Superconducting temperature, by material and method

CsCl-type MgHg. Calculations give 0.7 K with isotropic Eliashberg theory in PBEsol and 0.7 K with anisotropic Eliashberg theory in PBEsol. Experiment gives 1.4 K (B2, CsCl type) and 1.39 K (CsCl type).

YGa2 (P6/mmm). Calculations give 1.6 K with DFT-r2SCAN, 1.8 K with r²SCAN, by Allen and Dynes formula and 1.7 K with r²SCAN, by McMillan's formula. Experiment gives 1.68 K (C32).

cubic Laves phase YIr2. Calculations give 0 K with DFT-r2SCAN, 3.9 K with PBEsol + spin-orbit coupling, by McMillan's formula, 3.6 K with PBEsol + spin-orbit coupling, 4 K with PBEsol + spin-orbit coupling, by Allen and Dynes formula and 0 K with anisotropic Eliashberg theory in PBEsol. In the lab it is 1.38 K, 2.18 K and 2.1 K (Laves).

HfIrSi (Pnma). Calculations give 4.2 K with isotropic Eliashberg theory in PBEsol, 6.7 K with isotropic Eliashberg theory in r²SCAN, 4.3 K with anisotropic Eliashberg theory in PBEsol and 7.1 K with anisotropic Eliashberg theory in r²SCAN. Experiment gives 3.5 K (C37 (Co2Si type)).

La3Se4 (I-43d). Calculations give 13 K with r²SCAN, by Allen and Dynes formula, 12 K with r²SCAN, by McMillan's formula and 13 K with DFT-r2SCAN. Experiment gives 8.6 K (Th3P4 type, stoichiometric composition) and 8 K (roughly, by point-contact Andreev reflection spectroscopy, on a polycrystal).

cubic Laves phase LuAl2 (Fd-3m). Calculations give 0.2 K with anisotropic Eliashberg theory in PBEsol, 0 K with isotropic Eliashberg theory in r²SCAN, 0.2 K with isotropic Eliashberg theory in PBEsol, 0 K with DFT-r2SCAN and 0.1 K with anisotropic Eliashberg theory in r²SCAN. Measurements give 1.02 K (C15 (Cu2Mg type)).

Rh2Ga9 (Pc). Calculations give 1 K with DFT-PBEsol, 1.2 K with PBEsol, by McMillan's formula and 1.3 K with PBEsol, by Allen and Dynes formula. In the lab it is 1.9 K and 1.95 K (Rh2Ga9 type).

hexagonal close-packed Zn. Calculations give 0.48 K with DFT-r2SCAN, 0.56 K with r²SCAN, by McMillan's formula and 0.57 K with r²SCAN, by Allen and Dynes formula. Experiment gives 0.875 K (crystalline state) and 0.86 K.

W (Im-3m). Calculations give 0 K with PBEsol + spin-orbit coupling, 0 K with Eliashberg theory (on r²SCAN's linear response, with PBEsol's spin-orbit correction), by isotropic Eliashberg theory and 0 K with DFT-r2SCAN. In the lab it is 0.015 K (bcc).

ZrIrSi (Pnma). Calculations give 2.5 K with isotropic Eliashberg theory in PBEsol, 4.6 K with isotropic Eliashberg theory in r²SCAN, 5.2 K with r²SCAN, by Allen and Dynes formula, 2.5 K with PBEsol + spin-orbit coupling, by Allen and Dynes formula and 4.6 K with DFT-r2SCAN. Measurements give 2.04 K (C37 (Co2Si type)).

SrNiSn3 (I4mm). Calculations give 0 K with DFT-r2SCAN and 0 K with PBEsol + spin-orbit coupling. In the lab it is 5 K.

LaPt3Si (P4mm). Calculations give 1.7 K with anisotropic Eliashberg theory in r²SCAN, 1 K with isotropic Eliashberg theory in PBEsol, 1.6 K with isotropic Eliashberg theory in r²SCAN and 1 K with anisotropic Eliashberg theory in PBEsol. Experiment gives 0.6 K.